pyrochlore ytterbium titanate was studied in DFT-PBEsol, where its lattice parameter a equals 9.995 Å. Experimentally, it has a = 10.03 Å (cubic pyrochlore, 300 K, powder X-ray diffraction). olivine lithium nickel phosphate was studied in vdW-DF2, where its lattice parameter a equals 10.272 Å, its b equals 5.999 Å and its c-axis lattice parameter equals 4.774 Å. Experiment gives it a = 10.02 Å (olivine, orthorhombic Pnma, Pnma setting, on the paper's own axes). Within r²SCAN+rVV10, half-Heusler TiPtSn is found to have a lattice parameter a of 6.169 Å. When it is measured, a = 6.16 Å (diffraction). TiMn2 (P63/mmc) was studied in BEEF-vdW, where its lattice parameter a equals 4.741 Å and its c-axis lattice parameter equals 7.857 Å. Measurements on TiMn2 (P63/mmc) find a = 4.831, c = 7.939 Å (MgZn2 type, X-ray diffraction). YGG (yttrium gallium garnet) was studied in DFT-HSE06, where its lattice parameter a equals 12.276 Å. Measurements on it find a = 12.273 Å. B1 rubidium bromide was studied in DFT-PBEsol, where its lattice parameter a equals 6.846 Å. Measurements on it find a = 6.85 Å. CsOH (Cmc21) was studied in AM05, where its lattice parameter a equals 4.371 Å, its b equals 11.342 Å and its c-axis lattice parameter equals 4.480 Å. Within vdW-DF2, C15 YIr2 (Fd-3m) is found to have a lattice parameter a of 7.771 Å. As measured, it has a = 7.5 Å (diffraction). Within DFT-PBEsol, MgCu2-type ScNi2 is found to have a lattice parameter a of 6.811 Å. In experiments on ScNi2 (Fd-3m), a = 6.906 Å (diffraction). Ru3 Sn7 (Im-3m) was studied in rVV10, where its lattice parameter a equals 9.570 Å. Experiment gives it a = 9.351 Å (Ir3Sn7 type (D8f)). antifluorite potassium selenide (Fm-3m) was studied in rev-vdW-DF2, where its lattice parameter a equals 7.649 Å. When it is measured, a = 7.692 Å (antifluorite). Within revPBE+D3, europium oxysulfate (Eu2O2(SO4)) (C2/c) is found to have a lattice parameter a of 13.705 Å, a b of 4.233 Å, a c-axis lattice parameter of 8.221 Å and a β of 107.88 °. Within DFT-r2SCAN, sodium trititanate (Na2Ti3O7) (P2_1/m) is found to have a lattice parameter a of 8.587 Å, a b of 3.791 Å, a c-axis lattice parameter of 9.152 Å and a β of 101.74 °. cubic hafnium(IV) nitride was studied in DFT-PBE, where its lattice parameter a equals 6.736 Å. Experimentally, it has a = 6.702 Å (powder). Within r²SCAN+D4, melilite-type strontium magnesium disilicate is found to have a lattice parameter a of 7.992 Å and a c-axis lattice parameter of 5.148 Å. When it is measured, a = 8.01, c = 5.164 Å (powder X-ray diffraction). Within DFT-PBEsol, Br9 Rb3 Sb2 (P-3m1) is found to have a lattice parameter a of 7.764 Å and a c-axis lattice parameter of 9.599 Å. In experiments on it, a = 7.939, c = 9.718 Å (diffraction).